Crystal, Space group, System, Functional, Remark, Electron effective mass [m0], experiment
Hf2SnGeO8, No. 71, -, r²SCAN, -, 0.34, -
W2TeSSe2, No. 6, -, r2SCAN+rVV10, doubtful, 0.56, -
BaSc2B2O7, R32, -, GGA-PBE, -, 0.63, -
InGaB2N4, No. 6, -, DFT-LDA, -, 0.38, -
tin magnesium oxide Sn3MgO4, No. 38, "free-standing 2D crystal, 1L", PBE+D3(BJ), -, 0.57, -
zinc indium selenide, No. 39, -, GGA-PBEsol, -, 0.09, -
CuAlI4, C2/m, -, PBE+D3(BJ), -, 0.59, -
Cd8Zn3HgS2Se10, No. 1, -, r²SCAN, -, 0.10, -
InGaScAlO6, No. 146, -, DFT-LDA, -, 0.35, -
SnGeSi2O8, No. 6, -, rSCAN, -, 0.36, -
cesium potassium silver oxide CsK3Ag4O4, No. 44, -, AM05, -, 0.54, -
molybdic oxide-II, -, -, vdW-DF-cx, -, 0.94, -
indium aluminum oxide In3AlO6, No. 8, -, r²SCAN, -, 0.23, -
titanium tin oxide TiSnO4, No. 14, -, GGA-PBE, -, 1.51, -
HfZr2Si3N8, No. 1, -, GGA-PBEsol, -, 1.05, -
Na6B2Se5S, No. 1, -, GGA-PBEsol, -, 1.30, -
Cd4STe3, Pmm2, -, PBEsol+D3, -, 0.06, -
In3P2As, I-4m2, -, PBE+D4, -, 0.03, -
Ga4SeS5, No. 1, -, GGA-PBE, -, 0.22, -
monoclinic germanium monoarsenide, No. 12, -, r2SCAN+D3(BJ), -, 0.12, "electron mass 0.55 m_e (single crystal, heavy holes, 120 K, time-resolved ARPES)"
Hf3Se5S, P31m, -, MS2, -, 0.45, -
Sc3Al2N5, Immm, -, DFT-LDA, -, 0.30, -
SnSi3O8, No. 3, -, GGA-PBE, -, 0.37, -
Al5InP3As3, Cm, -, r²SCAN, doubtful, 0.33, -